Simulation summary

ordered Mg0.5Hg0.5Se [C2/m]
functional: DFT (r2SCAN)
calculated Eg: 1.27 eV

Cs4H3F [I4/mmm]
functional: DFT (r2SCAN)
calculated Eg: 2.78 eV

Nb3Ir [Pm-3n]
functional: DFT (r2SCAN)
mean density of states in a window of roughly ±0.4 eV centred on EF: 0.680 states/eV per atom
highest Γ-point phonon frequency of the simulation cell: 300.8 1/cm

HfMo2Pt2Ti3 [I4mm], +2.4% biaxial strain in the (110) plane, other dimensions held
functional: PET-OMat-S (machine-learned potential)
remark: without LO-TO splitting
highest phonon wavenumber at q = 0 (without LO–TO splitting): 255 1/cm

C2HfN2Nb3 [P3m1]
functional: DFT (PBEsol)
lowest ω_opt(Γ) (< 0 if imaginary): 73.40 1/cm
phonon-limited basal-plane resistivity at 300 K: 40.58 μΩ cm
phonon contribution to the c-axis resistivity at 300 K: 53.08 μΩ cm
dimensionless electron–phonon coupling λel-ph: 0.517
electronic MFP λe (T = 300 K): 3.665 nm

1T-Se2Ta
functional: HSE06+D3(BJ)
V/N: 20.2 Å3/atom
experimental value: Se2Ta (P63/mmc): volume = 21.67 Å³/atom (diffraction)

GaAlB3N5 [R3m]
functional: HSEsol
lowest ω_opt(Γ) (< 0 if imaginary): 130.8 1/cm

S2Se2TeZn5 [R3m]
functional: AM05
V/N: 22.4 Å3/atom